First-principles data

DFT-PBE predicts that the (001) surface of Ta2NbGe6 in C222 (13.6 Å film) has a specific surface energy of 1.74 J/m².

DFT-PBEsol gives an ultrathin sheet of HfNbSeSTe2 a unit cell dimension a of 7.180 Å, a lattice constant b of 12.48 Å and a thickness d from the bottommost to the topmost atom of 3.836 Å.

DFT (LDA) predicts that the (111) Rh surface (10.9 Å thick layer) (remark: doubtful: the k-mesh, or the interpolation on it, may be too coarse) has an average DOS within approximately ±0.2 eV of the Fermi level of 1.531 states/eV per atom.

DFT (LDA) gives a (0001)-oriented film of Mg3Au (t ≈ 8 Å, outermost Mg atoms replaced with Sc) an average DOS within approximately ±0.2 eV of the Fermi level of 0.687 states/eV per atom.

SevenNet-0 (machine-learned potential) predicts that chalcopyrite ZnGeP2 in I-42d has a mean atomic volume of 20.5 Å³ per atom. Experiment gives it a volume of 20.05 Å³/atom (diffraction).

PBE+D3(BJ) predicts that an ultrathin sheet of TaSeS in R3m (1 ML) (remark: doubtful) has a workfunction of 5.69 eV.

MACE-MPA-0+D3(BJ) (machine-learned potential) predicts that H_i⁰ in ordered K0.8Na0.2Cl in I4/m (30-atom host supercell, chemical potentials taken from the elemental phases) has a ΔEf of 1.80 eV.

DFT-PBE gives the (101) CuO surface in P4_2/mmc (7.7 Å thick layer) an average nearest-neighbor distance ⟨dNN⟩ of 1.882 Å, a film thickness measured between the outermost atomic centers of 6.184 Å and a shortest nearest-neighbor distance of 1.843 Å.

PW91 predicts that the (11-20) surface of BaCaF4 in R-3m (8.3 Å film) (remark: doubtful: it includes the strain energy of another functional's geometry) has a specific surface energy of 0.31 J/m².

GFN1-xTB (tight binding) predicts that Nb substituting for Mo in WMoS4 in P-6m2 (1 in 4) has a calculated widest DOS gap near the Fermi level EF of 1.138 eV and a calculated energy gap between occupied and unoccupied states of 0.000 eV. When undoped WMoS4 (alloy, P63/mmc) is measured, the band gap is 1.4 eV (photoluminescence at ambient conditions).

DFT-r2SCAN predicts that the (010) ordered PdGe0.5Si0.5 surface in Pmc2_1 (12.5 Å thick layer) has a specific surface energy of 1.62 J/m².

rev-vdW-DF2 predicts that the (11-20) Nb2CP surface in P6_3/mmc (8.2 Å thick layer) (remark: doubtful: it includes the strain energy of another functional's geometry) has a specific surface energy of 2.83 J/m².